Computed values

| Formula | Symmetry | Case | Theory | Remark | Magnetic moment [μB/atom] | lab value |
|---|---|---|---|---|---|---|
| L12 PtNi$_{3}$ | - | (001)-plane biaxial strain: +1% | LDA | - | 0.58 | unstrained PtNi3 (Cu3Au type, Pm-3m): saturation moment per atom = 0.415 μB (0 K, ordered state) |
| Mn$_{2}$Ge$_{2}$STe$_{3}$ | #160 | - | r²SCAN | not the ground state | 1.25 | - |
| GdVO4 | P4/nbm | - | PBEsol | - | 1.17 | - |
| CuSeO$_{3}$ | #2 | external pressure of 8 GPa | SCAN+rVV10 | not the ground state | 0.20 | CuSeO3 (Pnma) at ambient pressure: saturation moment per atom = 0.16 μB (powder, SQUID magnetometry in 1 T) |